Compound, Space group, Theory, Remark, Result, experimental value
bixbyite indium(III) oxide, #206, HSE, -, calculated minimum vertical gap between the valence and conduction bands 2.63 eV; calculated energy gap including spin-orbit interaction 2.62 eV; crystal density 7.07 g cm⁻³; energy above the convex hull of competing phases -533 meV per atom, "band gap 2.8 eV (cubic, direct), band gap 2.95 eV (ceramic, diffuse reflectance), density 7.18 g/cm³ (cubic, 298 K)"
NaCuHgHfO₄, #13, HSE, -, calculated minimum vertical gap between the valence and conduction bands 3.22 eV; crystal density 7.31 g cm⁻³; energy above the convex hull of competing phases 36 meV per atom, -
Cs₃NbTeS₃, #6, HSE, -, calculated minimum vertical gap between the valence and conduction bands 2.59 eV, -
Pb2Sb3O9Br, P-3, HSE06+D3, -, calculated minimum vertical gap between the valence and conduction bands 3.16 eV; calculated energy gap including spin-orbit interaction 2.67 eV; crystal density 6.65 g cm⁻³; energy above the convex hull of competing phases 28 meV per atom, -
BiReO5, P-1, HSE, -, calculated minimum vertical gap between the valence and conduction bands 3.43 eV, -
W3C15As2O15, P-1, HSE, -, calculated minimum vertical gap between the valence and conduction bands 2.57 eV; calculated energy gap including spin-orbit interaction 2.48 eV, -
AgBSe₂, #122, HSE, -, calculated minimum vertical gap between the valence and conduction bands 2.56 eV; calculated energy gap including spin-orbit interaction 2.52 eV, -
Zn₂GaSbN₄, #7, HSE, -, calculated minimum vertical gap between the valence and conduction bands 2.03 eV, -
KNaBiS₂ (potassium sodium bismuth sulfide), #2, HSE, -, calculated minimum vertical gap between the valence and conduction bands 1.99 eV, -
Ca₃(PO₄)₂ (tricalcium phosphate), #148, HSE, -, calculated minimum vertical gap between the valence and conduction bands 7.59 eV, -
Lu₂Fe₃O₇ (lutetium iron oxide), #58, HSE, -, calculated minimum vertical gap between the valence and conduction bands 0.85 eV, -
rutile GeO2, P42/mnm, HSE, -, calculated minimum vertical gap between the valence and conduction bands 3.66 eV, "band gap 4.68 eV (rutile, 10 K, optical absorption)"
Cs4AgI3, P4/mmm, HSE, -, calculated minimum vertical gap between the valence and conduction bands 2.09 eV; calculated energy gap including spin-orbit interaction 1.48 eV, -
Gd₄Hf₃O₁₂ (gadolinium hafnium oxide), #146, HSE, -, calculated minimum vertical gap between the valence and conduction bands 5.50 eV; calculated energy gap including spin-orbit interaction 5.40 eV, -
K₂H₂C(OH)₂, #2, HSE, -, calculated minimum vertical gap between the valence and conduction bands 4.89 eV, -
La₃CuAl₂O₉ (lanthanum copper aluminum oxide), #165, HSE, -, calculated minimum vertical gap between the valence and conduction bands 2.42 eV, -
ZnBe₂N₂ (zinc beryllium nitride), #164, HSE, -, calculated minimum vertical gap between the valence and conduction bands 5.07 eV, -
Zn₂AsI, #122, HSE, -, calculated minimum vertical gap between the valence and conduction bands 2.24 eV; calculated energy gap including spin-orbit interaction 2.04 eV, -
YBiO₄ (yttrium bismuth oxide), #90, HSE06+D3, -, calculated minimum vertical gap between the valence and conduction bands 2.69 eV; calculated energy gap including spin-orbit interaction 2.65 eV; crystal density 7.95 g cm⁻³; energy above the convex hull of competing phases -4 meV per atom, -
LuPaO₄ (lutetium protactinium oxide), #123, HSE, -, calculated minimum vertical gap between the valence and conduction bands 4.21 eV, -
spinel CdSc₂Se₄, -, HSE, -, calculated minimum vertical gap between the valence and conduction bands 1.35 eV, -
Nd2NI3, C2/m, HSE, 4f levels left out, calculated minimum vertical gap between the valence and conduction bands 2.09 eV; calculated energy gap including spin-orbit interaction 1.84 eV, -
LuY₂In₃O₉ (lutetium yttrium indium oxide), #185, HSE, -, calculated minimum vertical gap between the valence and conduction bands 3.81 eV; crystal density 6.74 g cm⁻³; energy above the convex hull of competing phases 9 meV per atom, -
RbMgP (rubidium magnesium phosphide), #129, HSE, -, calculated minimum vertical gap between the valence and conduction bands 2.35 eV; calculated energy gap including spin-orbit interaction 2.26 eV; crystal density 2.91 g cm⁻³; energy above the convex hull of competing phases -103 meV per atom, -
Li₂MgHfO₄ (lithium magnesium hafnium oxide), #13, HSE, -, calculated minimum vertical gap between the valence and conduction bands 6.83 eV, -
Mg₇Co₂O₉ (magnesium cobalt oxide), #225, HSE, -, calculated minimum vertical gap between the valence and conduction bands 4.32 eV; crystal density 4.26 g cm⁻³; energy above the convex hull of competing phases 7 meV per atom, -
PbIn2O4, Pnma, HSE, -, calculated minimum vertical gap between the valence and conduction bands 3.42 eV; calculated energy gap including spin-orbit interaction 3.06 eV, -
Tl4TiO4, C2, r²SCAN+rVV10, -, calculated minimum vertical gap between the valence and conduction bands 1.91 eV, -
ordered Ba₀.₅Sr₀.₅Zr₀.₅Ti₀.₅N₂, #99, HSE, -, calculated minimum vertical gap between the valence and conduction bands 1.86 eV; calculated energy gap including spin-orbit interaction 1.80 eV, -
CsLi4AlAs2S, Ibam, HSE, -, calculated minimum vertical gap between the valence and conduction bands 2.27 eV; calculated energy gap including spin-orbit interaction 2.18 eV, -
PtTeO₃, #62, HSE06+D3, -, calculated minimum vertical gap between the valence and conduction bands 2.50 eV; crystal density 8.95 g cm⁻³, -
orthorhombic calcium silicon nitride, -, HSE, -, calculated minimum vertical gap between the valence and conduction bands 4.86 eV, "optical gap 4.16 eV (orthorhombic, powder, diffuse reflection spectrum)"